Computed values

DFT (LDA) run on ScTiN (space group P-6m2) finished: V/N = 13 Å3/atom
DFT-PBEsol run on Ta4CP (space group C2/m) finished: V/N = 15 Å3/atom
DFT (LDA) run on Sr2Sn4TeS5 (space group C2) finished: V/N = 26 Å3/atom
DFT (LDA) run on AlB2-type titanium diboride finished: V/N = 8 Å3/atom [expt.: volume = 8.59 Å³/atom (diffraction)]